Computed values

Task: estimate the PBEsol result for CaZnOS (calcium zinc oxysulfide) [Cmc2₁].
Answer: E_f -1.93 eV/atom

Task: estimate the r2SCAN result for NiPdPtFe₅ [Immm] (remark: doubtful: it includes the strain energy of another functional's geometry).
Answer: E_f -0.10 eV/atom

Q: What does r2SCAN give for CoAl [Pnma]?
A: The E_f is -0.25 eV/atom.
Measurements on CoAl (CsCl type, Pm-3m) find a formation enthalpy of -26.4 kcal/mol, or -0.572 eV/atom.

Q: What does r2SCAN give for In₂Ca₂SrAs₄ [P1̄] (ordered, space group P1̄) (remark: doubtful: it includes the strain energy of another functional's geometry)?
A: The E_f is -0.98 eV/atom.

Q: What does PET-OMat-S (machine-learned potential) give for MnZnHf [I4mm]?
A: The E_f is -0.07 eV/atom.

Task: estimate the AM05 result for Bi₂GeTe₄ [I4̄m2] (remark: doubtful: it includes the strain energy of another functional's geometry).
Answer: E_f -0.05 eV/atom
Measurements on Bi2GeTe4 (alloy, R-3m) find a formation enthalpy of -114 kJ/mol, or -0.1688 eV/atom (quantitative DTA).

Task: estimate the LDA result for AlPt₆Zr [P4/mmm] (remark: doubtful: it includes the strain energy of another functional's geometry).
Answer: E_f -0.90 eV/atom

Q: What does SevenNet-l3i5 (machine-learned potential) give for Au₂SrGeTe₄ [I222] (remark: doubtful: it relaxed to a cell whose proportions differ from the given one's by over 8%)?
A: The E_f is -0.49 eV/atom.

Task: estimate the rVV10 result for C₄H₉As₇ [P2₁/m].
Answer: E_f 0.25 eV/atom

Task: estimate the rev-vdW-DF2 result for In4S3Se2Te [Cm].
Answer: E_f -0.49 eV/atom

Task: estimate the MS2 result for Sr₂SiH₈ [C2/m] (remark: doubtful: it includes the strain energy of another functional's geometry).
Answer: E_f -0.33 eV/atom

Q: What does r2SCAN give for HfSnMo2O10 [P-1]?
A: The E_f is -2.32 eV/atom.

Q: What does MS1 give for Na2MnI6 [Fm-3m]?
A: The E_f is -0.77 eV/atom.

Task: estimate the PBEsol result for Pb₃O₄ (trilead tetraoxide) [Pbam].
Answer: E_f -1.08 eV/atom
As measured, Pb3O4 (red lead, P42/mbc) has a formation enthalpy of -171.7 kcal/mol (298 K).

Task: estimate the r2SCAN-L result for Co5Al6 [Immm] (remark: doubtful: it includes the strain energy of another functional's geometry).
Answer: E_f -0.54 eV/atom

Q: What does LAK give for ZrNH [P4222] (remark: doubtful: it includes the strain energy of another functional's geometry)?
A: The E_f is -1.05 eV/atom.